Simulation summary

| crystal | symmetry | system | functional | remark | result | experiment |
|---|---|---|---|---|---|---|
| FeRu5Sn6 | C2/m | - | BEEF-vdW | - | net magnetic moment 0.4 μB per atom | - |
| hexagonal Mn3Sn | P63/mmc | at 2 GPa | DFT-PBEsol | - | bulk modulus 181 GPa | Mn3Sn (hexagonal kagome, antiferromagnetic, P63/mmc) at ambient pressure: bulk modulus = 64.5 GPa (single crystal, 300 K, resonant ultrasound spectroscopy) |
| tetragonal InGa2 | No. 139 | +3% biaxial strain in the (001) plane | PET-OMat-S (machine-learned potential) | - | volume 23 Å³ per atom | - |
| cubic xenon | No. 229 | - | SevenNet-l3i5+D3(BJ) (machine-learned potential) | - | volume 64 Å³ per atom | - |
| hexagonal TaCu2Al | No. 194 | - | DFT-r2SCAN | - | formation energy -0.1 eV per atom | - |
| tetragonal MgSnO2 | No. 107 | - | rev-vdW-DF2 | - | elastic constant C13 27.94 GPa; elastic constant C33 80.40 GPa; elastic constant C44 13.29 GPa; Poisson's ratio (Hill average) 0.337 | - |
| cubic Mg6BiSbN | No. 216 | +1% biaxial strain in the (001) plane | DFT-r2SCAN | - | density 4.555 g/cm³; mean distance to the nearest neighbour 2.386 Å; shortest distance from Sb to its first shell of neighbours 3.149 Å; longest distance from Sb to its first shell of neighbours 3.191 Å; strain normal to the (001) plane -1.719 % | - |
| tetragonal LaRh2Ga2 | No. 129 | - | PET-OMat-S (machine-learned potential) | without LO-TO splitting | highest zone-center phonon frequency 232 cm⁻¹ | - |
| monoclinic zirconium(IV) oxide | No. 14 | +1.5% shear strain between [010] and [100] | DFT-HSE06 | doubtful | hole mass (harmonic mean over directions) 2.463 m_e | - |
| Ag2CuInS4 | I-42m | - | DFT-r2SCAN | - | volume 22 Å³ per atom | - |
| trigonal ordered Hg0.25Mg0.75S0.75Te0.25 | No. 156 | - | DFT-r2SCAN | - | bulk modulus 52 GPa | - |
| CaSnCl4 | C2/m | - | r2SCAN-L | doubtful | hole mass (harmonic mean over directions) 1.198 m_e | - |